How well do first-principles methods describe natrolite (Na2Al2Si3O10·2H2O)?

### Static dielectric constant
| source | value | notes |
|---|---|---|
| r2SCAN meta-GGA | 4.7 | calculated |
| experiment | 5.5 | natrolite |

### Longitudinal speed of sound
| source | value | notes |
|---|---|---|
| r2SCAN meta-GGA | 6.6 km/s | calculated |
| experiment | 6.11 km/s | natrolite |

### Volume
| source | value | notes |
|---|---|---|
| r2SCAN meta-GGA | 12.15 Å³/atom | calculated |
| experiment | 12.29 Å³/atom | 293 K, diffraction |

### Density
| source | value | notes |
|---|---|---|
| r2SCAN meta-GGA | 2.26 g/cm³ | calculated |
| experiment | 2.245 g/cm³ | natrolite, 298 K, X-ray |

### Formation energy
| source | value | notes |
|---|---|---|
| r2SCAN meta-GGA | -2.496 eV/atom | calculated |
| experiment | -5728 kJ/mol for Na2Al2Si3O10(H2O)2, or -2.581 eV/atom | formation enthalpy, natrolite, 298 K |
| experiment | -5732.7 kJ/mol for Na2Al2Si3O10(H2O)2, or -2.5833 eV/atom | formation enthalpy, natrolite, 298 K |
| experiment | -5718.6 kJ/mol for Na2Al2Si3O10(H2O)2, or -2.5769 eV/atom | formation enthalpy, natrolite, 298.15 K |

### Transverse speed of sound
| source | value | notes |
|---|---|---|
| r2SCAN meta-GGA | 3.85 km/s | calculated |
| experiment | 3.53 km/s | natrolite |

### Shear modulus
| source | value | notes |
|---|---|---|
| r2SCAN meta-GGA | 33.5 GPa | calculated |
| experiment | 28 GPa | natrolite, isotropic polycrystalline average |
| experiment | 27.4 GPa | natrolite, single crystal, 298 K, isotropic average |

### Bulk modulus
| source | value | notes |
|---|---|---|
| r2SCAN meta-GGA | 53.7 GPa | calculated |
| experiment | 48.9 GPa | natrolite, single crystal, 298 K, adiabatic |
| experiment | 46.6 GPa | natrolite, isotropic polycrystalline average |

### Poisson's ratio
| source | value | notes |
|---|---|---|
| r2SCAN meta-GGA | 0.24 | calculated |
| experiment | 0.25 | natrolite, isotropic polycrystalline average |